First-principles data

PBE0 predicts that Gd₃Ga₅O₁₂ (space group Ia-3d) has a c33 of 284 GPa, a c44 of 90.9 GPa and a c66 of 90.9 GPa. Measurements on it find a C44 of 90.3 GPa (garnet, single crystal, 293 K, sample labelled [110]).

CAM-B3LYP gives cristobalite-type BPO₄ (single point on the r2SCAN geometry) a computed direct band gap of 13.03 eV.

LAK predicts that zircon (ZrSiO₄) has a c33 of 473 GPa, a c44 of 108 GPa and a c66 of 48.0 GPa. In the lab, it shows a C33 of 489.3 GPa (zircon, single crystal, 298 K, nonmetamict), a C44 of 113.6 GPa (zircon, single crystal, set iii of three) and a C66 of 48.3 GPa (zircon, single crystal, 298 K, nonmetamict).

r²SCAN gives wolframite InTaO₄ an isotropic shear modulus of 76.4 GPa, an isotropic transverse contraction ratio of 0.322, a c11 of 272 GPa, a c12 of 157 GPa, a c13 of 156 GPa and a c44 of 80.1 GPa.

HSE06 gives zircon-type HoVO₄ (remark: 4f levels left out) a computed direct band gap of 4.58 eV. As measured, it has a band gap of 3.79 eV (optical absorption).

HSEsol predicts that CsCl-type NH₄Cl (space group P-43m) has a unit cell dimension a of 3.791 Å.

HSE06+D3 predicts that zinc-blende InAs has a zone-centre transverse optical phonon frequency of 225 cm^-1. In the lab, it shows a zone-centre TO phonon of 217 cm⁻¹ (zincblende).

r2SCAN0 gives elpasolite Cs₂AgBiCl₆ a c33 of 46.0 GPa, a c44 of 8.6 GPa and a c66 of 8.6 GPa. In experiments on it, the C44 is 8.6 GPa (give or take 1, at 293 K, by Brillouin light scattering, on a single crystal).

r2SCANh predicts that orthoferrite SmFeO₃ (space group Pnma) (remark: 4f levels left out) has a computed electronic band gap of 3.06 eV. Measurements on it find an optical gap of 2.06 eV.

HSE06 predicts that CoSn-type RhPb has a volume per atom of 20.6 Å³/atom. As measured, it has a volume of 20.61 Å³/atom (diffraction).

HSE06 predicts that siderite (FeCO3) (space group R-3c) (on the r2SCAN+U structure) (remark: on the structure from r²SCAN+U) has a clamped-ion dielectric permittivity ε(∞) of 3.19.

vdW-DF-cx predicts that AlV4S8 (space group F-43m) has a formation energy of -1.09 eV/atom.

OFR2 predicts that B20 CoSi (space group P213) has a c33 of 410 GPa, a c44 of 128 GPa and a c66 of 128 GPa. Experimentally, it has a C44 of 118.5 GPa (single crystal, 6.5 K, sound velocities).

r2SCAN+rVV10 predicts that ferberite (FeWO4) (space group P2/c) has a unit cell dimension a of 4.663 Å, a b of 5.684 Å, a cell parameter along the c axis of 4.930 Å and a unit cell parameter beta of 89.38 degrees. As measured, FeWO4 (P2/c) has a = 4.725, b = 5.696, c = 4.95 Å (neutron powder diffraction, on the paper's own axes).

MACE-MPA-0 (a learned potential that was trained on PBE), at its own relaxed structure and not DFT's predicts that cubic perovskite BaZrO₃ has a volume per atom of 15.4 Å³/atom. In the lab, it shows a volume of 14.73 Å³/atom (diffraction).

r2SCAN0 predicts that CdCl2-type NiCl₂ (space group R-3m) has a volume per atom of 21.2 Å³/atom. Experimentally, NiCl2 (R-3m) has a volume of 20.31 Å³/atom (diffraction).

MS2 predicts that GdFeO3-type BaZrS₃ has a unit cell dimension a of 7.132 Å, a b of 10.006 Å and a cell parameter along the c axis of 7.009 Å. Experimentally, BaZrS3 (Pnma) has a = 7.053, b = 9.973 Å (orthorhombic distorted perovskite (GdFeO3 type), powder, Pnma setting, X-ray diffraction, on the paper's own axes).

HSE06 gives Ti₂GaN MAX phase a unit cell dimension a of 2.979 Å and a cell parameter along the c axis of 13.284 Å. As measured, it has a = 3, c = 13.3 Å.

LDA predicts that cubic CdF₂ has a unit cell dimension a of 5.297 Å. Measurements on CdF2 (Fm-3m) find a = 5.4 Å (fluorite, 298 K).

PBEsol, at 300 K with vibrations, on the crystal relaxed again in that predicts that BN (space group F-43m) has a volume per atom of 5.9 Å³/atom. When it is measured, the volume is 5.91 Å³/atom (diffraction).

r2SCAN+D4 predicts that orthorhombic SiSe₂ has a volume per atom of 28.4 Å³/atom. Experimentally, it has a volume of 28.28 Å³/atom (diffraction).

B3LYP gives orthorhombic LaRhO₃ a computed electronic band gap of 2.42 eV. In experiments on LaRhO3 (Pnma), the band gap is 1.35 eV.

HSE06+D3 predicts that NaInTe₂ (space group I4/mcm) has a unit cell dimension a of 8.039 Å and a cell parameter along the c axis of 7.059 Å. Measurements on it find a = 8.33, c = 7.27 Å.

PBEsol, at 300 K with vibrations, on the crystal relaxed again in that predicts that C15 ZrMo₂ (space group Fd-3m) has a volume per atom of 17.9 Å³/atom. When it is measured, the volume is 18.36 Å³/atom (diffraction).

CAM-B3LYP predicts that zircon-type YAsO₄ (single point on the r2SCAN geometry) has a computed electronic band gap of 9.37 eV.

HSE06 gives rock-salt YbS (space group Fm-3m) a unit cell dimension a of 5.708 Å. In experiments on it, a = 5.696 Å (cubic).

PBE predicts that c-Zr₃N₄ has a unit cell dimension a of 6.783 Å. In the lab, it shows a = 6.74 Å (powder).

r2SCAN+rVV10 predicts that rock-salt EuO has a formation energy of -3.12 eV/atom. When it is measured, the formation enthalpy is -592 kJ/mol (298 K).

r2SCAN+rVV10 gives sigma-Ta₂Al (space group P4₂/mnm) a cohesive energy (E_c) of 7.10 eV/atom.

LDA gives Ag (space group Fm-3m) a c33 of 167 GPa, a c44 of 58.6 GPa and a c66 of 58.6 GPa. As measured, it has a C44 of 46 GPa (fcc, single crystal).

HSEsol predicts that Mn2SiO4 (space group Pnma) (remark: in its own antiferromagnetic order) has a magnetic moment of 0.00 μ_B/atom.

RPBE gives hcp Y (space group P6₃/mmc) a longitudinal sound speed of 4.10 km/s, a shear-wave speed of 2.42 km/s and a characteristic Debye temperature Θ of 246 K. In the lab, it shows a longitudinal speed of sound of 4.38 km/s, a transverse speed of sound of 2420 m/s (α) and a Debye temperature of 214 K (hexagonal).